{"formula": "T2-MgAl₂C₂", "sg": "P3̄m1", "case": "P = 8 GPa", "experimental value": "MgAl2C2 (P-3m1) at ambient pressure: a = 3.368 Å", "xc": "PBEsol", "a-axis lattice constant [Å]": 3.329, "c [Å]": 5.626, "ρ [g/cm3]": 3.145, "mean distance to the closest neighbouring atom [Å]": 2.070, "smallest first-neighbour distance of magnesium [Å]": 2.434, "longest Mg bond length in the first coordination shell [Å]": 2.748}
{"formula": "GaAl2P2As", "sg": "P3m1", "case": "+1% biaxial strain in the (0001) plane", "xc": "PBEsol", "a-axis lattice constant [Å]": 3.951, "c [Å]": 9.528, "ρ [g/cm3]": 3.360, "mean distance to the closest neighbouring atom [Å]": 2.385, "smallest first-neighbour distance of aluminum [Å]": 2.368, "longest Al bond length in the first coordination shell [Å]": 2.434}
{"formula": "CaC₂ (calcium carbide)", "sg": "I4/mmm", "case": "P = 5 GPa", "experimental value": "CaC2 (C11 tetragonal, I4/mmm) at ambient pressure: density = 2.22 g/cm³; CaC2 (I4/mmm) at ambient pressure: a = 3.89, c = 6.38 Å", "xc": "PBEsol", "a-axis lattice constant [Å]": 3.715, "c [Å]": 6.257, "ρ [g/cm3]": 2.466, "mean distance to the closest neighbouring atom [Å]": 1.672, "smallest first-neighbour distance of carbon [Å]": 1.259, "longest C bond length in the first coordination shell [Å]": 1.259}
{"formula": "MgGeN2", "sg": "P3m1", "experimental value": "MgGeN2 (Pna21): density = 4.41 g/cm³ (X-ray density, X-ray powder diffraction)", "xc": "PBEsol", "a-axis lattice constant [Å]": 3.209, "c [Å]": 5.369, "ρ [g/cm3]": 4.333, "mean distance to the closest neighbouring atom [Å]": 1.875, "smallest first-neighbour distance of magnesium [Å]": 1.988, "longest Mg bond length in the first coordination shell [Å]": 2.149}
{"formula": "MgZnO₂ (magnesium zinc oxide)", "sg": "P4/mmm", "case": "(001) in-plane biaxial strain of -1.2%", "xc": "PBEsol", "a-axis lattice constant [Å]": 2.966, "c [Å]": 4.283, "ρ [g/cm3]": 5.363, "mean distance to the closest neighbouring atom [Å]": 2.097, "smallest first-neighbour distance of magnesium [Å]": 2.097, "longest Mg bond length in the first coordination shell [Å]": 2.141}
{"formula": "hcp Sr", "sg": "P63/mmc", "experimental value": "a = 4.32, c = 7.06 Å (hcp, higher-temperature allotrope), density = 2.55 g/cm³ (hcp, 521 K, X-ray)", "xc": "PBEsol", "a-axis lattice constant [Å]": 4.179, "c [Å]": 6.916, "ρ [g/cm3]": 2.781, "mean distance to the closest neighbouring atom [Å]": 4.179}
{"formula": "GaAl₂P₃ (gallium aluminum phosphide)", "sg": "I4̄m2", "xc": "PBEsol", "a-axis lattice constant [Å]": 3.864, "c [Å]": 16.36, "ρ [g/cm3]": 2.946, "mean distance to the closest neighbouring atom [Å]": 2.364, "smallest first-neighbour distance of aluminum [Å]": 2.365, "longest Al bond length in the first coordination shell [Å]": 2.367}
{"formula": "InAlPAs", "sg": "P3m1", "case": "-0.75% biaxial strain in the (0001) plane", "xc": "PBEsol", "a-axis lattice constant [Å]": 4.045, "c [Å]": 6.718, "ρ [g/cm3]": 4.320, "mean distance to the closest neighbouring atom [Å]": 2.427, "smallest first-neighbour distance of aluminum [Å]": 2.365, "longest Al bond length in the first coordination shell [Å]": 2.469}
{"formula": "intermetallic CaPd₅", "sg": "P6/mmm", "experimental value": "a = 5.147, c = 4.224 Å (diffraction)", "xc": "PBEsol", "a-axis lattice constant [Å]": 5.256, "c [Å]": 4.382, "ρ [g/cm3]": 9.062, "mean distance to the closest neighbouring atom [Å]": 2.708}
{"formula": "rock-salt SrTe", "sg": "Fm-3m", "experimental value": "a = 6.65 Å (rock salt), density = 4.83 g/cm³ (rock-salt)", "xc": "PBEsol", "a-axis lattice constant [Å]": 6.615, "ρ [g/cm3]": 4.938, "mean distance to the closest neighbouring atom [Å]": 3.308, "mean interatomic distance between strontium and its 6 nearest neighbouring atoms [Å]": 3.308}
{"formula": "zinc-blende ZnSe", "sg": "F-43m", "experimental value": "a = 5.67 Å (298 K), density = 5.26 g/cm³ (300 K)", "xc": "r²SCAN", "a-axis lattice constant [Å]": 5.665, "ρ [g/cm3]": 5.274, "mean distance to the closest neighbouring atom [Å]": 2.453, "closest interatomic contact involving zinc [Å]": 2.453}
{"formula": "Heusler ZrPd₂Al", "sg": "Fm3̄m", "experimental value": "a = 6.394 Å (polycrystal, powder X-ray diffraction)", "xc": "PBEsol", "a-axis lattice constant [Å]": 6.385, "ρ [g/cm3]": 8.448, "mean distance to the closest neighbouring atom [Å]": 2.765}
{"formula": "rutile MgF₂", "sg": "P4₂/mnm", "case": "P = 9 GPa", "experimental value": "MgF2 (tP6, P42/mnm) at ambient pressure: a = 4.62 Å; MgF2 (tetragonal, P42/mnm) at ambient pressure: density = 3.177 g/cm³ (single crystal, 298 K)", "xc": "PBEsol", "a-axis lattice constant [Å]": 4.502, "c [Å]": 2.992, "ρ [g/cm3]": 3.413, "mean distance to the closest neighbouring atom [Å]": 1.924, "smallest first-neighbour distance of magnesium [Å]": 1.924, "longest Mg bond length in the first coordination shell [Å]": 1.955}
{"formula": "D022 TiAl₃", "case": "P = 1.5 GPa", "experimental value": "TiAl3 (tetragonal, I4/mmm) at ambient pressure: a = 3.849 Å, density = 3.37 g/cm³", "xc": "PBEsol", "a-axis lattice constant [Å]": 3.799, "c [Å]": 8.517, "ρ [g/cm3]": 3.479, "mean distance to the closest neighbouring atom [Å]": 2.687, "smallest first-neighbour distance of aluminum [Å]": 2.687, "longest Al bond length in the first coordination shell [Å]": 2.854}
{"formula": "O3-NaScO₂", "experimental value": "a = 3.166, c = 16.27 Å (diffraction)", "xc": "PBEsol", "a-axis lattice constant [Å]": 3.142, "c [Å]": 16.19, "ρ [g/cm3]": 3.597, "mean distance to the closest neighbouring atom [Å]": 2.195, "smallest first-neighbour distance of sodium [Å]": 2.419, "longest Na bond length in the first coordination shell [Å]": 2.419}
{"formula": "fluorite-type CoSi₂", "experimental value": "a = 5.36 Å (fluorite, 298 K), density = 4.92 g/cm³ (CaF2 type)", "xc": "PBEsol", "a-axis lattice constant [Å]": 5.312, "ρ [g/cm3]": 5.100, "mean distance to the closest neighbouring atom [Å]": 2.300, "smallest first-neighbour distance of silicon [Å]": 2.300, "longest Si bond length in the first coordination shell [Å]": 2.300}
{"formula": "wurtzite ZnO", "sg": "P6₃mc", "case": "(0001) in-plane biaxial strain of +1.2%", "experimental value": "unstrained ZnO (wurtzite, P63mc): a = 3.25, c = 5.206 Å (powder, biosynthesised at pH 12, crystallite size about 15 nm, X-ray diffraction); unstrained ZnO (zincite, P63mc): density = 5.606 g/cm³", "xc": "PBEsol", "a-axis lattice constant [Å]": 3.270, "c [Å]": 5.150, "ρ [g/cm3]": 5.667, "mean distance to the closest neighbouring atom [Å]": 1.978, "smallest first-neighbour distance of oxygen [Å]": 1.978, "longest O bond length in the first coordination shell [Å]": 1.985}
{"formula": "rock-salt TaC", "sg": "Fm3̄m", "case": "P = 4 GPa", "experimental value": "TaC (B1 (NaCl type), Fm-3m) at ambient pressure: a = 4.453 Å; TaC (fcc, Fm-3m) at ambient pressure: density = 14.5 g/cm³", "xc": "PBEsol", "a-axis lattice constant [Å]": 4.423, "ρ [g/cm3]": 14.81, "mean distance to the closest neighbouring atom [Å]": 2.212, "smallest first-neighbour distance of carbon [Å]": 2.212, "longest C bond length in the first coordination shell [Å]": 2.212, "volume change [%]": -1.132}
{"formula": "hexagonal InGaO₃", "sg": "P6₃/mmc", "experimental value": "a = 3.31, c = 12.039 Å (diffraction)", "xc": "PBEsol", "a-axis lattice constant [Å]": 3.329, "c [Å]": 12.06, "ρ [g/cm3]": 6.672, "mean distance to the closest neighbouring atom [Å]": 1.992, "smallest first-neighbour distance of oxygen [Å]": 1.922, "longest O bond length in the first coordination shell [Å]": 2.192}
{"formula": "LaIrSi₃ (lanthanum iridium silicide)", "sg": "I4mm", "experimental value": "a = 4.282, c = 9.838 Å (diffraction)", "xc": "PBEsol", "a-axis lattice constant [Å]": 4.255, "c [Å]": 9.814, "ρ [g/cm3]": 7.765, "mean distance to the closest neighbouring atom [Å]": 2.524}
{"formula": "ScGaN₂ (scandium gallium nitride)", "sg": "R3̄m", "case": "(0001) in-plane biaxial strain of +2%", "xc": "PBEsol", "a-axis lattice constant [Å]": 3.167, "c [Å]": 14.61, "ρ [g/cm3]": 5.600, "mean distance to the closest neighbouring atom [Å]": 2.186, "smallest first-neighbour distance of scandium [Å]": 2.219, "longest Sc bond length in the first coordination shell [Å]": 2.219}
{"formula": "AlCu", "sg": "Pmma", "experimental value": "AlCu (η, C2/m): density = 5.31 g/cm³", "xc": "PBEsol", "a-axis lattice constant [Å]": 4.303, "lattice parameter b [Å]": 2.702, "c [Å]": 4.458, "ρ [g/cm3]": 5.800, "mean distance to the closest neighbouring atom [Å]": 2.560}
{"formula": "TaMoN (tantalum molybdenum nitride)", "sg": "R3m", "xc": "PBEsol", "a-axis lattice constant [Å]": 2.940, "c [Å]": 14.98, "ρ [g/cm3]": 12.92, "mean distance to the closest neighbouring atom [Å]": 2.134}
{"formula": "intermetallic NiAl₂", "sg": "P3̄m1", "xc": "PBEsol", "a-axis lattice constant [Å]": 2.779, "c [Å]": 6.055, "ρ [g/cm3]": 4.619, "mean distance to the closest neighbouring atom [Å]": 2.451}
{"formula": "wurtzite ZnS", "sg": "P63mc", "case": "-2% biaxial strain in the (0001) plane", "experimental value": "unstrained ZnS (wurtzite 2H, P63mc): density = 4.09 g/cm³ (X-ray density); unstrained ZnS (wurtzite, P63mc): a = 3.823, c = 6.256 Å", "xc": "PBEsol", "a-axis lattice constant [Å]": 3.703, "c [Å]": 6.286, "ρ [g/cm3]": 4.335, "mean distance to the closest neighbouring atom [Å]": 2.295, "smallest first-neighbour distance of sulfur [Å]": 2.295, "longest S bond length in the first coordination shell [Å]": 2.310}
{"formula": "cubic AlSb", "case": "P = 2 GPa", "experimental value": "AlSb (cubic, F-43m) at ambient pressure: density = 4.26 g/cm³ (298 K); AlSb (zincblende, F-43m) at ambient pressure: a = 6.13 Å (293 K)", "xc": "PBEsol", "a-axis lattice constant [Å]": 6.085, "ρ [g/cm3]": 4.384, "mean distance to the closest neighbouring atom [Å]": 2.635, "smallest first-neighbour distance of aluminum [Å]": 2.635, "longest Al bond length in the first coordination shell [Å]": 2.635, "volume change [%]": -3.369}
{"formula": "TiMoGe2", "sg": "P4mm", "xc": "PBEsol", "a-axis lattice constant [Å]": 3.363, "c [Å]": 5.375, "ρ [g/cm3]": 7.895, "mean distance to the closest neighbouring atom [Å]": 2.659}
{"formula": "rock-salt LiF", "case": "(111) in-plane biaxial strain of -1%", "experimental value": "unstrained LiF (NaCl type, Fm-3m): density = 2.64 g/cm³; unstrained LiF (cubic, Fm-3m): a = 4.017 Å (298 K)", "xc": "PBEsol", "a-axis lattice constant [Å]": 3.982, "ρ [g/cm3]": 2.729, "mean distance to the closest neighbouring atom [Å]": 1.991, "smallest first-neighbour distance of fluorine [Å]": 1.991, "longest F bond length in the first coordination shell [Å]": 1.991, "strain component in the direction normal to (111) [%]": 0.424}
{"formula": "AlB2-type MoB₂", "experimental value": "a = 3.05 Å (AlB2 (C32) type, boron-deficient, near 70 at.% B, X-ray diffraction), density = 7780 kg/m³ (AlB2 type)", "xc": "PBEsol", "a-axis lattice constant [Å]": 3.019, "c [Å]": 3.275, "ρ [g/cm3]": 7.555, "mean distance to the closest neighbouring atom [Å]": 1.959}
{"formula": "LaScO₃ (lanthanum scandium oxide)", "sg": "P6̄m2", "case": "P = 1.5 GPa", "experimental value": "LaScO3 (perovskite, Pnma) at ambient pressure: density = 5.786 g/cm³ (from unit-cell volume)", "xc": "PBEsol", "a-axis lattice constant [Å]": 5.910, "c [Å]": 2.985, "ρ [g/cm3]": 4.264, "mean distance to the closest neighbouring atom [Å]": 2.199, "smallest first-neighbour distance of lanthanum [Å]": 2.386, "longest La bond length in the first coordination shell [Å]": 2.386}
{"formula": "TiNbCN", "sg": "R3m", "xc": "PBEsol", "a-axis lattice constant [Å]": 3.061, "c [Å]": 15.10, "ρ [g/cm3]": 6.782, "mean distance to the closest neighbouring atom [Å]": 2.146}
{"formula": "WMoCSi", "sg": "P3m1", "xc": "PBEsol", "a-axis lattice constant [Å]": 2.962, "c [Å]": 6.501, "ρ [g/cm3]": 10.76, "mean distance to the closest neighbouring atom [Å]": 2.277}